| Formula | Space group | Case | experiment | Theory | Remark | Result |
|---|---|---|---|---|---|---|
| Ag2ScF5 | Immm | - | - | PET-OMAD-S (machine-learned potential) | - | cell volume per atom 14.2 Å3/atom |
| Ti2MoRu intermetallic | Fm-3m, #225 | - | - | DFT-r2SCAN | - | lowest q = 0 optical phonon frequency ν_opt (minus sign if imaginary) 180.3 cm-1 |
| aluminum arsenide (AlAs) | P4_2/mnm, #136 | - | AlAs (F-43m): smallest direct gap 3.02 eV (300 K) | DFT-HSE06 | - | calculated min. direct gap 2.295 eV |
| SrZnOTe | P63mc | - | - | LMBJ | - | average electron effective mass 0.41 mₑ |
| Al4NPAs2 | P-42m | +2% biaxial strain in the (001) plane | - | GFN1-xTB (tight binding) | without LO-TO splitting | ω_max(Γ) 388 cm-1 |
| B4N3P | Cm, #8 | - | - | DFT-PBEsol | - | calculated min. direct gap 0.712 eV |
| Al2In3PSb4 | R3m, #160 | - | - | MS0 | doubtful: it includes the strain energy of another functional's geometry | E_form -0.20 eV per atom |
| CdCs2Cl2Br2 | I4/mmm, #139 | - | - | SOGGA | - | cell volume per atom 34.4 Å3/atom |
| Mo3Ge2Si4 | C222, #21 | - | - | SevenNet-l3i5 (machine-learned potential) | - | Hill shear modulus 58.66 GPa; Young's modulus E in the Hill approximation 160.0 GPa; polycrystalline Poisson's ratio ν (Hill average) 0.364; longitudinal wave velocity of the polycrystalline aggregate 6.233 km/s; isotropic aggregate VS 2.884 km/s; Debye characteristic temperature from elastic data 398.7 K |
| CsKNaSb | P-3m1 | - | - | DFT-r2SCAN | - | calculated band-gap energy 0.85 eV |
| B2NP | P-4m2, #115 | under 2 GPa pressure | - | DFT-r2SCAN | - | lowest q = 0 optical phonon frequency ν_opt (minus sign if imaginary) 427.6 cm-1; directionally averaged lattice thermal conductivity κL at 300 K 105.2 W m⁻¹ K⁻¹; lattice thermal conductivity perpendicular to the c axis at 300 K 106.0 W m⁻¹ K⁻¹; c-axis phonon thermal conductivity κph at T = 300 K 103.6 W m⁻¹ K⁻¹; isotopically pure lattice thermal conductivity κ_pure at 300 K, averaged over x, y and z 112.0 W m⁻¹ K⁻¹ |
| AuIn2 intermetallic | Fm-3m, #225 | ε_[110] = -0.75%, uniaxial | unstrained AuIn2 (Fm-3m): volume 22.91 Å³/atom (diffraction) | SOGGA11 | - | cell volume per atom 24.0 Å3/atom |
| CrMoSi4C6 | P3m1 | - | - | TM | - | average DOS within approximately ±0.4 eV of the Fermi level 0.256 states/eV per atom; spin polarisation near the Fermi level 10.96 %; maximum site-projected spin moment 2.024 μB |
| tantalum niobium vanadium carbide (Ta3NbV2C6) | P4mm, #99 | - | - | DFT-HSE06 | - | cell volume per atom 10.4 Å3/atom |
| molybdenum tungsten carbide (Mo2W3C5) | Amm2, #38 | - | - | DFT-r2SCAN | - | theoretical density 12.84 g cm⁻³; average nearest-neighbor distance ⟨dNN⟩ 2.193 angstrom; unit-cell parameter a 2.829 angstrom; lattice parameter b 14.56 angstrom; c-axis lattice parameter 5.045 angstrom; average of the 6 shortest interatomic distances from the Mo site 2.204 angstrom |
| magnesium cadmium nitride (Mg2CdN2) | I4/mmm, #139 | - | - | DFT-HSE06 | - | E_form -0.25 eV per atom |